First-principles data

LDA predicts that Al2 Co1 Cu1 (P4/mmm) (remark: doubtful: it includes the strain energy of another functional's geometry) has a formation energy from the elements of -0.44 eV per atom. r2SCAN predicts that the (11-20) surface of RbYS2 (R-3m) (6.1 Å film) has a computed band-gap energy of 2.17 eV. As measured, RbYS2 (R-3m) has a band gap of 4.04 eV (doped, band edge in photoluminescence excitation). PET-MAD-S 1.6 (machine-learned potential) gives BaRh2AsP (I4mm) a polycrystalline shear modulus in the Voigt-Reuss-Hill approximation of 39.55 GPa, a modulus of elasticity (Hill average) of 101.0 GPa, an elastic stiffness c11 of 155.6 GPa, an elastic stiffness c12 of 44.80 GPa, an elastic stiffness c13 of 44.68 GPa and an elastic stiffness c33 of 106.9 GPa. r²SCAN+SOC predicts that a neutral vacant silicon site (Va_Si) (next to 5 Si and 5 W) in Si6 Ta1 W2 (C2/m) (27-site supercell) has a density of states within about 0.4 eV of the Fermi energy of 0.303 states/eV per atom.